[HSE06] tetragonal BiOI (I4/mmm, #139): calculated least direct gap = 2.76 eV; vs measured: BiOI (P4/nmm): smallest direct gap = 1.94 eV (298 K, optical absorption)
[HSE06] orthorhombic AuCsO2 (Cmcm, #63): calculated least direct gap = 3.75 eV, density = 6.03 g/cm³, energy above competing phases = -105 meV/atom
[r2SCAN+rVV10] monoclinic Cs2PoSe3 (Cm, #8): calculated least direct gap = 1.42 eV
[HSE06] orthorhombic TiNa4Se4 (Pnma, #62): calculated least direct gap = 3.13 eV
[HSE06] delafossite CuTaN2 (R-3m): calculated least direct gap = 1.75 eV
[r2SCAN+rVV10] triclinic LuBrO5H2 (P1, #1): calculated least direct gap = 4.30 eV
[HSE06] triclinic SnHg3F6 (P-1, #2): calculated least direct gap = 2.85 eV
[HSE06] orthorhombic ThBe2B2O7 (Pnma, #62): calculated least direct gap = 6.28 eV
[HSE06] monoclinic TaO2I (Cm, #8): calculated least direct gap = 1.68 eV
[HSE06] tetragonal ZnCs2BrF3 (P4mm, #99): calculated least direct gap = 3.99 eV
[r²SCAN] rhombohedral GaInZnO4 (R3m, #160): calculated least direct gap = 1.77 eV; vs measured: GaInZnO4 (R-3m): band gap = 3.5 eV (single crystal)
[HSE06] Ruddlesden-Popper TiSr2O4 (I4/mmm, #139): calculated least direct gap = 3.72 eV
[HSE06] BaC2O2N2 (R-3): calculated least direct gap = 6.05 eV
[HSE06] Ba2OsH6 (Fm-3m): calculated least direct gap = 3.41 eV
[HSE06] SbS2F7 (P1): calculated least direct gap = 2.31 eV
[HSE06] K2Pd(CN)4 (P-1): calculated least direct gap = 5.47 eV, density = 1.88 g/cm³, energy above competing phases = 63 meV/atom
[HSE06] Ti3Sn4Ge2F24 (C2): calculated least direct gap = 4.18 eV
[HSE06] tetragonal Zn3SrO4 (I-42m, #121): calculated least direct gap = 2.98 eV, density = 5.30 g/cm³, energy above competing phases = 83 meV/atom
[r²SCAN] cubic Pb2K2S3 (I213, #199): calculated least direct gap = 2.01 eV
[HSE06] monoclinic Na4O3 (C2/m, #12): calculated least direct gap = 3.98 eV
[r²SCAN] tetragonal TaScO4 (I-4m2, #119): calculated least direct gap = 3.54 eV
[HSE06] monoclinic BeGeN2 (Pm, #6): calculated least direct gap = 4.83 eV, density = 4.99 g/cm³, energy above competing phases = -151 meV/atom; vs measured: BeGeN2 (Pmc21): band gap = 4.9 eV (powder, diffuse reflectance)
[PBEsol] monoclinic Nb2SrO6 (C2/m, #12): calculated least direct gap = 3.61 eV; vs measured: Nb2SrO6 (P21/c): band gap = 4.18 eV (powder, UV-vis diffuse reflectance absorption edge)
[HSE06] rhombohedral perovskite AlBiO3: calculated least direct gap = 4.22 eV, density = 8.49 g/cm³, energy above competing phases = 70 meV/atom; vs measured: density = 8.201 g/cm³ (perovskite, from unit-cell volume)
[HSE06] rhombohedral ScBiSr2O6 (R-3, #148): calculated least direct gap = 3.79 eV
[HSE06] tetragonal MgNaSb (P4/nmm, #129): calculated least direct gap = 1.73 eV, density = 3.40 g/cm³, energy above competing phases = -118 meV/atom
[HSE06] BaZnAsH (P4/nmm): calculated least direct gap = 0.94 eV
[r2SCAN+D4] orthorhombic CdBrF (Pmmn, #59): calculated least direct gap = 2.59 eV
[HSE06] orthorhombic CdNa4O3 (Imm2, #44): calculated least direct gap = 2.64 eV
[HSE06] Ce5Sm2O13 (R3m) (remark: 4f levels left out): calculated least direct gap = 2.83 eV
[HSE06] monoclinic AgKF4 (C2/m, #12): calculated least direct gap = 4.10 eV
[HSE06] rhombohedral ZrCu2Br3Cl3 (R3, #146): calculated least direct gap = 2.94 eV